Simulation summary

- Ge (I4/mmm): DFT (PBEsol) average DOS within approximately ±0.2 eV of the Fermi level 0.443 states/eV per atom, avg. Fermi velocity v_F 16.36 10⁵ m/s
- Pd2Si (P6_3/mmc): DFT-LDA average DOS within approximately ±0.2 eV of the Fermi level 0.444 states/eV per atom
- Co2PtNiSi4 (Pm), -1% biaxial strain in the (001) plane: DFT (PBEsol) average DOS within approximately ±0.2 eV of the Fermi level 0.260 states/eV per atom, E_strain 2.891 meV per atom, average in-plane stress (tensile positive) -3.701 GPa
- In2Al2NAs3 (Pm), +2.4% uniaxial strain along [100]: WC average DOS within approximately ±0.2 eV of the Fermi level 0.088 states/eV per atom, E_strain 2.257 meV per atom, uniaxial tensile stress (negative in compression) 1.434 GPa
- NbMnSi (P-62m): r2SCAN+rVV10 average DOS within approximately ±0.2 eV of the Fermi level 0.857 states/eV per atom, near-E_F spin polarization -35.51 %, maximum atom-resolved spin moment 2.694 μB
- Rh3Ru7 (P3m1): DFT (PBEsol) average DOS within approximately ±0.2 eV of the Fermi level 0.953 states/eV per atom
- CsSSeTi (Pmm2): DFT (PBEsol) average DOS within approximately ±0.2 eV of the Fermi level 0.715 states/eV per atom, avg. Fermi velocity v_F 1.361 10⁵ m/s, near-E_F spin polarization 76.08 %, maximum atom-resolved spin moment 0.672 μB
- SSbTe2Y2 (P-3m1): SCAN average DOS within approximately ±0.2 eV of the Fermi level 0.525 states/eV per atom
- AsIn2N (P-4m2), constrained to the In2NP lattice: DFT (PBE) (remark: doubtful) average DOS within approximately ±0.2 eV of the Fermi level 0.124 states/eV per atom
- LaTl3 (Pm-3m), constrained to the LaIn3 lattice: LDA+SOC average DOS within approximately ±0.2 eV of the Fermi level 0.551 states/eV per atom
- Re2S2SeTe (P3m1): DFT-LDA average DOS within approximately ±0.2 eV of the Fermi level 0.825 states/eV per atom, maximum atom-resolved spin moment 0.000 μB
- AuGa2Li (Fm-3m): DFT (r2SCAN) average DOS within approximately ±0.2 eV of the Fermi level 0.245 states/eV per atom, avg. Fermi velocity v_F 11.24 10⁵ m/s, Hill-averaged shear modulus G_H 13.50 GPa, aggregate Young's modulus Y (VRH) 38.36 GPa, c11 82.88 GPa, c12 80.09 GPa
- NiAs-type AuSn: DFT (PBE) average DOS within approximately ±0.2 eV of the Fermi level 0.341 states/eV per atom, avg. Fermi velocity v_F 11.35 10⁵ m/s, Hill-averaged shear modulus G_H 20.37 GPa, aggregate Young's modulus Y (VRH) 55.95 GPa, c11 91.52 GPa, c12 66.44 GPa [experiment: Young's modulus = 87 GPa (nanoindentation)]
- Co3PdTe4 (P2/m), (100) plane strained biaxially by -3.6%, remaining dimensions unchanged: DFT-LDA (remark: doubtful) average DOS within approximately ±0.2 eV of the Fermi level 0.889 states/eV per atom
- GaGe2SbTe5 (P3m1), +2.4% equibiaxial strain in (0001): DFT (r2SCAN) (remark: doubtful: the k-mesh, or the interpolation on it, may be too coarse) average DOS within approximately ±0.2 eV of the Fermi level 0.161 states/eV per atom
- Fe2CoNi (P4/mmm), +0.5% biaxial strain in the (001) plane: DFT (PBEsol) average DOS within approximately ±0.2 eV of the Fermi level 1.158 states/eV per atom, avg. Fermi velocity v_F 2.822 10⁵ m/s, near-E_F spin polarization 4.20 %, maximum atom-resolved spin moment 2.287 μB
- CrO6W (P4/mmm), under 6 GPa: DFT (PBE) average DOS within approximately ±0.2 eV of the Fermi level 0.398 states/eV per atom
- AlMo2 (Fm-3m): WC average DOS within approximately ±0.2 eV of the Fermi level 1.228 states/eV per atom, avg. Fermi velocity v_F 3.446 10⁵ m/s
- CoNi3 (Cmmm), -2% biaxial strain in the (001) plane: DFT (PBEsol) average DOS within approximately ±0.2 eV of the Fermi level 1.331 states/eV per atom, avg. Fermi velocity v_F 2.524 10⁵ m/s, near-E_F spin polarization -77.55 %, maximum atom-resolved spin moment 1.730 μB, E_strain 13.16 meV per atom, average in-plane stress (tensile positive) -9.799 GPa [experiment: unstrained CoNi3 (Fm-3m): ordered moment = 1.9 μB (for Co, neutron diffraction)]
- CCr2NNb2 (P4mm): DFT (PBEsol) average DOS within approximately ±0.2 eV of the Fermi level 0.427 states/eV per atom
- Ge3Ni2PdTaTi2 (Amm2), -0.75% equibiaxial strain in (001): DFT (PBEsol) (remark: doubtful: the average over energy may be far from the value at the Fermi level itself, and can even change the other way) average DOS within approximately ±0.2 eV of the Fermi level 0.526 states/eV per atom
- BaYMn2O5 (P4/mmm), no spin: DFT-LDA average DOS within approximately ±0.2 eV of the Fermi level 1.262 states/eV per atom
- Co3RuSi4 (R3), uniaxially strained by -4.5% along [1-100]: LAK average DOS within approximately ±0.2 eV of the Fermi level 0.397 states/eV per atom, near-E_F spin polarization -35.78 %, maximum atom-resolved spin moment 0.739 μB
- Ni2Ru3 (P-3m1): DFT (r2SCAN) average DOS within approximately ±0.2 eV of the Fermi level 1.121 states/eV per atom